compound; symmetry; method; remark; result; measured
Rh2Si; Pnma; r²SCAN; -; enthalpy of formation -0.75 eV/atom; -
Cs2KCa2F7; I4/mmm; HSE06; without LO-TO splitting; ω_max(Γ) 441 1/cm; -
RaHfS3; P6_3/mmc; r2SCAN+rVV10; -; magnetic moment 0.00 μ_B/atom; -
caesium auride; Pm-3m; an independent-particle absorption spectrum (r2SCAN+rVV10, shifted to HSE06's gap); by direct transitions alone, 0.59 eV above the indirect gap; photon energy at which the absorption coefficient reaches 1 μm⁻¹ 1.66 eV; -
tungsten(VI) dioxydiiodide; Imm2; HSE06+D3; -; magnetic moment 0.00 μ_B/atom; -
neodymium sesquioxide; P-3m1; r²SCAN; 4f moments left out; magnetic moment 0.00 μ_B/atom; -
Cs2Mg2W3O12; P213; r²SCAN; -; atomic volume 17.1 Å3/atom; volume = 16.94 Å³/atom (296 K, diffraction)
ScAlN2; P3m1; r²SCAN; -; enthalpy of formation -1.67 eV/atom; -
Cu2Zn10H; P-3m1; PBEsol; -; calculated energy band gap 0.00 eV; -
strontium diazide; Ccce; r²SCAN; -; magnetic moment 0.00 μ_B/atom; -
K2Mg3SiAs4; C222; r2SCAN+rVV10; -; atomic volume 25.5 Å3/atom; -
Li5CuI6; P31m; r2SCAN+D4; -; atomic volume 31.6 Å3/atom; -
Li5NBr2; Immm; r2SCAN+rVV10; -; lithium-7 quadrupolar coupling 0.734 MHz; -
hexagonal zirconium monophosphide; P6_3/mmc; r²SCAN; -; "D_calc 5.42 g/cm3; energy relative to competing phases -271 meV per atom; N(EF) 0.30 per eV per atom"; density = 5.57 g/cm³ (β, X-ray)
La3AgSiS7; P6_3; HSE06; -; calculated energy band gap 2.79 eV; -
K2OSeCl4; P4mm; r²SCAN; -; enthalpy of formation -1.43 eV/atom; -
sodium hexafluorohafnate(IV); P-31m; r²SCAN; -; "D_calc 4.56 g/cm3; energy relative to competing phases 11 meV per atom; energy of cohesion 5.18 eV/atom"; -
CsRh2In9; P6/mmm; r²SCAN; -; magnetic moment 0.00 μ_B/atom; -
LiMgOsH6; P-4m2; r²SCAN; the magnetic order is undecided; "highest magnetic moment on any atom 0.29 Bohr magnetons; μ_0M_s 0.00 T; magnitude of the spin polarisation of the Fermi-level density of states 0.0 %; FM stabilisation energy against the most favourable competing order -1 meV per magnetic atom"; -
stannous sulfide; P1; r²SCAN; -; atomic volume 26.5 Å3/atom; SnS (Pnma): volume = 24.54 Å³/atom (diffraction)
titanium(IV) oxyhydroxide; Amm2; r2SCAN+D4; -; enthalpy of formation -2.16 eV/atom; -
stannous selenide; Pnma; a calculation of effective masses (r2SCAN on HSE06+D3's structure, without spin-orbit coupling); -; "mh* along the lightest direction 0.09 m_0; highest hole effective mass in any crystal direction 0.80 m_0; m*_DOS,h 0.37 m_0; energy separation to the next band at the valence band maximum 0.46 eV; minimum splitting between the top two valence bands near the VBM 0.11 eV"; hole mass = 0.15 m_e (orthorhombic, density-of-states)
K2Y2As2O; I4/mmm; HSE06; -; calculated min. direct gap 0.60 eV; -
LaPd5; Cmmm; r²SCAN; -; "D_calc 10.71 g/cm3; energy relative to competing phases 61 meV per atom; energy of cohesion 4.61 eV/atom; N(EF) 0.38 per eV per atom"; -